How well do first-principles methods describe LiNi6Si6 (P6/mmm)?

Density: lab: 5.5 g/cm³ | calculated: r2SCAN meta-GGA 5.75 g/cm³
Volume: lab: 12.03 Å³/atom (diffraction) | calculated: r2SCAN meta-GGA 11.72 Å³/atom